Calculated properties

L12 Pt$_3$Mn
functional: hybrid DFT (HSE06)
atomic volume: 15.1 Å3/atom
lab value: volume 14.80 Å³/atom (diffraction)

Zr6HfAl in P-6m2
functional: MACE-MPA-0 (machine-learned potential)
lowest ω$_{opt}$(Γ) (< 0 if imaginary): 53.70 1/cm

Ni$_4$Pt$_2$PdCoGe$_2$Si$_2$ in I4mm, no. 107
functional: DFT (r2SCAN)
DOS near E$_F$ (about ±0.4 eV): 0.385 states/eV per atom
highest Γ-point phonon frequency of the simulation cell: 416.5 1/cm
energy relative to the composition-weighted average of PdPtNi$_2$GeSi and CoPtNi$_2$GeSi in their P4mm forms: -2.661 meV per atom

Rh2PtCu3 in Amm2
functional: PET-MAD-S 1.6 (machine-learned potential)
compression modulus: 187 GPa

CsSiSe$_3$ in P$\bar{1}$, no. 2
functional: DFT (r2SCAN)
remark: doubtful
harmonic average of the effective mass of holes over crystal directions: 2.430 m_e

SnPbO$_3$ in C2/m, no. 12
functional: hybrid DFT (HSE06)
average distance from the Sn site to its 6 nearest neighbors: 2.080 Å

SrCaO2 in P4/mmm, at 2 GPa
functional: PET-OMAD-S (machine-learned potential)
atomic volume: 15.0 Å3/atom

Hg4RhNi in I4/mmm
functional: DFT (PBEsol)
density: 13.33 g/cc
average nearest-neighbour interatomic distance: 2.698 Å
length of lattice vector a: 6.430 Å
c lattice constant: 5.810 Å
average distance from Hg to its 4 nearest neighbors: 2.698 Å

Zn$_5$CaO$_6$ in P31m, no. 157
functional: LMBJ
harmonic average of the effective mass of holes over crystal directions: 1.534 m_e

AgCu$_3$Ta$_6$ in Amm2, no. 38
functional: PET-OMAD-S (machine-learned potential)
remark: without LO-TO splitting
top zone-centre optical mode: 198 1/cm

ordered In$_{0.5}$Ga$_{0.5}$S in P3m1, no. 156
functional: HSE06+D3(BJ)
m$_e$*: 0.20 m_e

ordered Hg$_{0.2}$Zn$_{0.8}$Se$_{0.4}$Te$_{0.6}$ in R3m, no. 160, +2.4% uniaxial strain along [11-20]
functional: DFT (PBEsol)
theoretical energy gap: 0.00 eV

IrB in P6$_3$/mmc, no. 194
functional: hybrid DFT (HSE06)
DOS near E$_F$ (about ±0.2 eV): 0.109 states/eV per atom

ordered Mg$_{0.5}$Cd$_{0.25}$Hg$_{0.25}$Se in Pm, no. 6, on the lattice of Mg2CdHgTe4
functional: SevenNet-0 (machine-learned potential)
remark: without LO-TO splitting
top zone-centre optical mode: 237 1/cm

Ir$_3$Hf$_2$Mg in P4/mmm, no. 123
functional: DFT (r2SCAN)
theoretical energy gap: 0.00 eV

ordered InSbSe$_{0.5}$S$_{0.5}$Te$_2$ in Cm, no. 8
functional: r2SCANh
remark: doubtful: it includes the strain energy of another functional's geometry
energy relative to the composition-weighted average of InSbSeTe$_2$ and InSbSTe$_2$ in their C2/m forms: 3.526 meV per atom